Calculated properties

crystal & space group & functional & V/N [Å^3/atom] & observed \\
\hline
AuRbS & #63 & DFT (PBEsol) & 29.3 & volume 29.63 Å³/atom (diffraction) \\